r2SCAN meta-GGA gives hexagonal Th6MnHg2 [P-62m, #189] a maximum on-site magnetic moment of 2.62 μB, a magnetisation μ0M of 0.07 T, a modulus of the electron spin polarization P(EF) of 1 % and a FM stabilisation energy against the most favourable competing order of 20 meV per magnetic atom.
r2SCAN meta-GGA predicts that monoclinic Y2Mn2Si2C [C2/m, #12] has a maximum on-site magnetic moment of 2.45 μB, a magnetisation μ0M of 0.00 T, a modulus of the electron spin polarization P(EF) of 0.00 % and a FM stabilisation energy against the most favourable competing order of -130 meV per magnetic atom.
r2SCAN meta-GGA gives hexagonal TiCuIn [P6_3/mmc, #194] a maximum on-site magnetic moment of 0.73 μB, a magnetisation μ0M of 0.00 T, a modulus of the electron spin polarization P(EF) of 0.00 % and a FM stabilisation energy against the most favourable competing order of -14 meV per magnetic atom.
r2SCAN+U predicts that tetragonal Mg4VO5 [I4/m, #87] has a maximum on-site magnetic moment of 2.20 μB, a magnetisation μ0M of 0.00 T and a FM stabilisation energy against the most favourable competing order of -41 meV per magnetic atom.
r2SCAN meta-GGA gives Y3IrGa3 [Cmcm] (remark: the magnetic order is undecided) a maximum on-site magnetic moment of 0.06 μB, a magnetisation μ0M of 0.03 T, a modulus of the electron spin polarization P(EF) of 28 % and a FM stabilisation energy against the most favourable competing order of 1 meV per magnetic atom.
r2SCAN meta-GGA predicts that eta-Fe5Si3 has a maximum on-site magnetic moment of 2.46 μB, a magnetisation μ0M of 0.00 T, a modulus of the electron spin polarization P(EF) of 0.00 % and a FM stabilisation energy against the most favourable competing order of -11 meV per magnetic atom. In experiments on it, the ordered moment is 1.55 μB (D8_8 (Mn5Si3 type), for Fe, 0 K, 6g site) and the saturation magnetisation is 0.75 T.
r2SCAN meta-GGA gives rhombohedral FeCo5Al4 [R-3m, #166] a maximum on-site magnetic moment of 3.01 μB, a magnetisation μ0M of 0.00 T, a modulus of the electron spin polarization P(EF) of 0.00 % and a FM stabilisation energy against the most favourable competing order of -4 meV per magnetic atom.
r2SCAN meta-GGA gives cubic FeCo [Fd-3m, #227] a maximum on-site magnetic moment of 2.86 μB, a magnetisation μ0M of 2.40 T, a modulus of the electron spin polarization P(EF) of 59 % and a FM stabilisation energy against the most favourable competing order of 269 meV per magnetic atom. Experimentally, FeCo (bcc, Im-3m) has a saturation magnetisation of 2.45 T (300 K). Experimentally, FeCo (ordered CsCl type, Pm-3m) has an ordered moment of 3.05 μB (for Fe, approximate).
r2SCAN meta-GGA gives TmCo2Ge2 [I4/mmm] (remark: 4f moments left out) a maximum on-site magnetic moment of 0.80 μB, a magnetisation μ0M of 0.00 T, a modulus of the electron spin polarization P(EF) of 0.00 % and a FM stabilisation energy against the most favourable competing order of -7 meV per magnetic atom.
r2SCAN meta-GGA gives orthorhombic Ti3Co5 [Cmmm, #65] a maximum on-site magnetic moment of 1.93 μB, a magnetisation μ0M of 0.59 T, a modulus of the electron spin polarization P(EF) of 54 % and a FM stabilisation energy against the most favourable competing order of 38 meV per magnetic atom.
r2SCAN meta-GGA predicts that rhombohedral Fe6Ga [R-3m, #166] has a maximum on-site magnetic moment of 2.77 μB, a magnetisation μ0M of 2.13 T, a modulus of the electron spin polarization P(EF) of 22 % and a FM stabilisation energy against the most favourable competing order of 68 meV per magnetic atom.
r2SCAN meta-GGA predicts that TiNb2O6 [P321] has a maximum on-site magnetic moment of 0.57 μB, a magnetisation μ0M of 0.23 T, a modulus of the electron spin polarization P(EF) of 98 % and a FM stabilisation energy against the most favourable competing order of 38 meV per magnetic atom.
r2SCAN meta-GGA predicts that hexagonal Ba3InRu2O9 [P6_3/mmc, #194] has a maximum on-site magnetic moment of 1.37 μB, a magnetisation μ0M of 0.00 T and a FM stabilisation energy against the most favourable competing order of -10 meV per magnetic atom.
r2SCAN+U gives orthorhombic CsTiVF6 [Imma, #74] a maximum on-site magnetic moment of 2.23 μB, a magnetisation μ0M of 0.31 T and a FM stabilisation energy against the most favourable competing order of 4 meV per magnetic atom.
r2SCAN meta-GGA predicts that Cu4MnSe4 [P-43m] has a maximum on-site magnetic moment of 3.77 μB, a magnetisation μ0M of 0.00 T, a modulus of the electron spin polarization P(EF) of 0.00 % and a FM stabilisation energy against the most favourable competing order of -9 meV per magnetic atom.
r2SCAN+U predicts that monoclinic Ag2CuFeO4 [P2/m, #10] has a maximum on-site magnetic moment of 3.99 μB, a magnetisation μ0M of 0.00 T and a FM stabilisation energy against the most favourable competing order of -13 meV per magnetic atom.
r2SCAN meta-GGA predicts that orthorhombic EuLu2O4 [Pnma, #62] (remark: the magnetic order is undecided) has a maximum on-site magnetic moment of 6.72 μB, a magnetisation μ0M of 0.00 T and a FM stabilisation energy against the most favourable competing order of 0.0 meV per magnetic atom. In the lab, it shows a saturation moment per atom of 1 μB (powder, in a saturating field, 1.8 K, SQUID magnetization to 5 T).
r2SCAN meta-GGA predicts that hexagonal TmMn6Ge6 [P6/mmm, #191] (remark: 4f moments left out) has a maximum on-site magnetic moment of 2.44 μB, a magnetisation μ0M of 0.00 T, a modulus of the electron spin polarization P(EF) of 0.00 % and a FM stabilisation energy against the most favourable competing order of -20 meV per magnetic atom.
r2SCAN meta-GGA gives tetragonal FeAlSi [I4mm, #107] (remark: the magnetic order is undecided) a maximum on-site magnetic moment of 1.31 μB, a magnetisation μ0M of 0.00 T, a modulus of the electron spin polarization P(EF) of 0.00 % and a FM stabilisation energy against the most favourable competing order of -4 meV per magnetic atom.
r2SCAN meta-GGA gives Zr5Bi [Cmmm] a maximum on-site magnetic moment of 0.14 μB, a magnetisation μ0M of 0.03 T, a modulus of the electron spin polarization P(EF) of 7 % and a FM stabilisation energy against the most favourable competing order of 4 meV per magnetic atom.
r2SCAN meta-GGA gives tetragonal Rh2VSn [I4/mmm, #139] a maximum on-site magnetic moment of 1.80 μB, a magnetisation μ0M of 0.00 T, a modulus of the electron spin polarization P(EF) of 0.00 % and a FM stabilisation energy against the most favourable competing order of -7 meV per magnetic atom.
r2SCAN meta-GGA predicts that monoclinic LiPd5 [C2/m, #12] (remark: the magnetic order is undecided) has a maximum on-site magnetic moment of 0.28 μB, a magnetisation μ0M of 0.16 T, a modulus of the electron spin polarization P(EF) of 41 % and a FM stabilisation energy against the most favourable competing order of 3 meV per magnetic atom.
r2SCAN meta-GGA predicts that cubic HfNbFe4 [F-43m, #216] has a maximum on-site magnetic moment of 2.45 μB, a magnetisation μ0M of 1.04 T, a modulus of the electron spin polarization P(EF) of 15 % and a FM stabilisation energy against the most favourable competing order of 82 meV per magnetic atom.
r2SCAN meta-GGA gives tetragonal Mn3Al5 [I4/mmm, #139] a maximum on-site magnetic moment of 3.16 μB, a magnetisation μ0M of 0.00 T, a modulus of the electron spin polarization P(EF) of 0.00 % and a FM stabilisation energy against the most favourable competing order of -42 meV per magnetic atom.